AgAu<sub>2</sub> in Cmcm, orthorhombic (ε<sub>biax</sub> = -0.5% in the (001) plane) was studied in PBE, where its volume equals 17.8 Å³/atom. Within HSE06@PBE, a freestanding sheet of WMoS<sub>4</sub> (+1.5% in-plane uniaxial strain perpendicular to the shortest lattice vector) is found to have a calculated band gap of 2.31 eV. Within HSE06@PBE, Li<sub>2</sub>TaNbO<sub>6</sub> in R3, rhombohedral (ε<sub>biax</sub> = +3.6% in the (0001) plane) is found to have a calculated band gap of 5.33 eV. MgYLuO<sub>4</sub> in I4mm, tetragonal was studied in SevenNet-0 (machine-learned potential), where its formation energy equals -3.09 eV/atom. Within r²SCAN, MnP-type nickel monosilicide (ε<sub>biax</sub> = -1% in the (001) plane) is found to have a volume of 11.8 Å³/atom. Measurements on unstrained NiSi (Pnma) find a volume of 12.10 Å³/atom (diffraction). zinc-blende SiGe in F-43m, cubic (ε<sub>biax</sub> = -1.6% in the (110) plane) was studied in Tersoff (force field) (remark: without LO-TO splitting), where its highest zone-center phonon equals 464 cm-1. Experiment gives Si0.5Ge0.5 (diamond-type random alloy, Fd-3m) a highest zone-centre phonon of 490 cm⁻¹ (film, 300 K, Raman scattering). wurtzite zinc(II) sulfide in P6<sub>3</sub>mc, hexagonal (+0.8% [11-20] uniaxial strain) was studied in LDA (remark: without LO-TO splitting), where its highest zone-center phonon equals 365 cm-1. Experiment gives unstrained ZnS (F-43m) a highest zone-centre phonon of 276.9 cm⁻¹ (inelastic neutron scattering at room temperature). AgThCuS<sub>3</sub> in Cmcm, orthorhombic was studied in r²SCAN, where its hole mass (harmonic mean over directions) equals 0.951 m_e. Li3As in P63/mmc was studied in PBEsol, where its lowest optical phonon at the zone centre (negative if imaginary) equals 83.58 cm⁻¹ and its mean electronic relative permittivity equals 7.591. Within PBE, WCrCuAl<sub>5</sub> in P4/mmm, tetragonal is found to have a density of 6.321 g/cm³, a mean distance to the nearest neighbour of 2.652 Å, a lattice constant a of 3.759 Å, a lattice constant c of 8.074 Å and a mean distance from the Cr site to its 12 nearest neighbours of 2.653 Å. Within GFN1-xTB (tight binding), WMoSe<sub>4</sub> in P-6m2, hexagonal (-1.5% [0001] uniaxial strain) is found to have a lowest optical phonon at the zone centre (negative if imaginary) of 23.55 cm⁻¹. AlSc<sub>4</sub>N<sub>5</sub> in R-3m, rhombohedral (ε<sub>biax</sub> = +1% in the (0001) plane) was studied in PET-OMat-S (machine-learned potential), where its energy relative to the unstrained cell equals 3.185 meV/atom and its mean in-plane stress, positive in tension equals 4.617 GPa. Within RPBE, Ca<sub>2</sub>LiGe in F-43m, cubic (remark: doubtful) is found to have a mean Fermi velocity of 4.346 10⁵ m/s. lithium fluoride was studied in PBEsol, where its Poisson's ratio (Hill average) equals 0.209, its longitudinal speed of sound in a polycrystal equals 7.383 km/s, its transverse speed of sound in a polycrystal equals 4.478 km/s and its elastic Debye temperature equals 736.0 K. In experiments on it, the Poisson's ratio is 0.225, the longitudinal speed of sound is 7.323 km/s (isotropic speed), the transverse speed of sound is 4.305 km/s (NaCl structure, polycrystal, derived from elastic constants and density, VRH average) and the Debye temperature is 732 K (calorimetric, low-temperature specific heat). YSc2In2N5 in Imm2 (+0.8% biaxial strain in the (001) plane) was studied in PBEsol, where its calculated band gap equals 1.23 eV. TiHfCN in R3m, rhombohedral (+3.6% [1-100] uniaxial strain) was studied in r²SCAN, where its density of states within about 0.2 eV of the Fermi level equals 0.303 states/eV per atom, its mean Fermi velocity equals 6.501 10⁵ m/s, its energy relative to the unstrained cell equals 19.58 meV/atom and its uniaxial stress, positive in tension equals 15.45 GPa.